Calculations on a neutral N vacancy in a sheet of AlN (32-atom cell) with HSE06+D3(BJ) yield an ionization potential of 2.9 eV.
Calculations on the (11-20) surface of hexagonal antiperovskite Ba3NSb (space group P63/mmc) (7.6 Å film) with PBE yield an ionization potential of 2.4 eV.
Calculations on a film, in (112̄0) orientation, of ordered In₀.₅Ga₀.₅Sb (approximately 9 Å thick) with PBE yield an ionization potential of 4.8 eV.
With PBEsol, we obtain for corundum-type indium oxide (101̄1) (4.6 Å slab) an ionization potential of 6.0 eV. In the lab, In2O3 (Ia-3) shows an ionisation energy of 8.15 eV.
Calculations on the (001) surface of Ga2Al2GeO8 (space group C2/m) (15.2 Å film) with PBE yield an ionization potential of 6.7 eV.
With PBE+D3, we obtain for the (010) surface of monoclinic KO3Cl (space group P21/m) (8.4 Å film) an ionization potential of 6.7 eV.
Calculations on a two-dimensional (2D) nanosheet of 4H-tin disulfide (1-layer-thick film) with HSE06@PBE yield an ionization potential of 7.3 eV. Experimentally, SnS2 (P-3m1) has an ionisation energy of 6.44 eV (single crystal, 300 K, slight surface contamination, possible band bending, XPS).
Calculations on the (110) surface of zircon-type YAsO4 (space group I41/amd) (10.0 Å film) with r2SCAN yield an ionization potential of 7.9 eV.
With PBE, we obtain for orthorhombic ordered InP₀.₈As₀.₂ (100) (space group Imm2) (8.5 Å slab) an ionization potential of 5.2 eV.
Calculations on orthorhombic ordered Si₀.₅Ge₀.₅ (001) (space group Pmma) (H-terminated 22.4 Å slab) with HSE06@PBE yield an ionization potential of 4.8 eV.
Calculations on the (11-20) surface of MgZnO2 (space group P3m1) (8.2 Å film) with HSE06@PBE yield an ionization potential of 7.2 eV.
Calculations on the (100) surface of Cd2ZnS2Se (space group I-4m2) (8.1 Å film) with PBEsol yield an ionization potential of 5.7 eV.
With LDA, we obtain for a two-dimensional (2D) nanosheet of beta-indium monoselenide (space group P6₃/mmc) (1-layer-thick film) an ionization potential of 6.2 eV.
Calculations on trigonal ordered Cd₀.₅Hg₀.₅Te (112̄0) (space group P3m1) (9.1 Å slab) with LDA yield an ionization potential of 5.4 eV.
Calculations on the (010) facet of mohite (dicopper tin trisulfide) (17.2 Å slab) with PBE yield an ionization potential of 4.9 eV. In the lab, Cu2SnS3 (Cc) shows an ionisation energy of 5.18 eV (powder, photoemission yield spectroscopy).
Calculations on a two-dimensional (2D) nanosheet of monoclinic BiSbTe₃ (space group P2₁/m) (1-layer-thick film) with r2SCAN yield an ionization potential of 5.3 eV.
With rev-vdW-DF2, we obtain for a sheet of BN (space group Fmm2) (4 layers) an ionization potential of 5.9 eV.
With PBEsol, we obtain for θ-alumina (001) (21.9 Å slab) an ionization potential of 6.6 eV.
With rev-vdW-DF2, we obtain for the (11-20) surface of Cd2Zn3S5 (space group R3m) (4.0 Å film) an ionization potential of 6.3 eV.
With PBEsol, we obtain for a two-dimensional (2D) nanosheet of Ga₆SSe₃Te₂ an ionization potential of 5.7 eV.
Calculations on monoclinic GeLi₄O₆Si (010) (space group Cm) (4.7 Å slab) with WC yield an ionization potential of 5.8 eV.
Calculations on rhombohedral AlInO₃ (112̄0) (space group R3c) (5.2 Å slab) with HSE06@PBE yield an ionization potential of 7.7 eV.
Calculations on monoclinic Al₄As₂PSb (010) (space group Cm) (6.1 Å slab) with optB88-vdW yield an ionization potential of 5.3 eV.
With PBEsol, we obtain for the (100) surface of α-cristobalite SiO2 (space group P41212) (5.0 Å film) an ionization potential of 8.6 eV. When SiO2 (amorphous) is measured, the ionisation energy is 9.4 eV.